We ran HSEsol on the (10-10) surface of KSnAs (P63mc) (t_film = 7.1 Å) and found that its theoretical bandgap is 0.7 eV. Experiment gives bulk KSnAs (P63mc) an optical gap of 0.65 eV (from a Tauc plot for an indirect gap, at an unstated temperature, by diffuse reflectance).
We ran DFT (PBEsol) on the (11-20) surface of InAlPSb (R3m) (t_film = 8.4 Å) and found that its E_vac − E_VBM is 5.0 eV.
We ran DFT (PBE) on iodine substituting for sulfur in a sheet of TaS2 (tantalum(IV) sulfide) (1/24 substitution) and found that its unit cell dimension a is 3.354 Å, its vertical distance between the top and bottom atoms is 3.692 Å, its average of the 3 shortest interatomic distances from the doping site is 2.919 Å and its change in the in-plane area per atom is 0.838 %.
We ran LAK on a neutral magnesium vacancy defect in MgZnO2 (R-3m) (in-plane biaxial strain of +2.4%, (0001) orientation (pseudocubic {111}), 28-atom simulation cell) and found that its total magnetization of the cell is 2 Bohr magnetons and its largest local spin magnetic moment μ_spin is 0.178 Bohr magnetons.
We ran DFT (r2SCAN) on the (11-20) surface of K4ZnAs2 (R-3m) (t_film = 5.7 Å) and found that its electron affinity (EA) is 1.3 eV.
When the (11-20) surface of In3PAs2 (P3m1) (t_film = 4.3 Å) is calculated with DFT (PBE), the E_vac − E_VBM is 5.1 eV.
We ran AM05 on the (0 0 1) surface of Ni3Al4 (C2/m) (t_film = 4.5 Å) and found that its work function φ is 4.2 eV.
When neutral antisite bismuth on the antimony sublattice in a sheet of Bi4Sb2Te9 (calculated in a cell of 30 atoms) is calculated with r2SCAN+D4, the E_vac − E_VBM is 5.4 eV.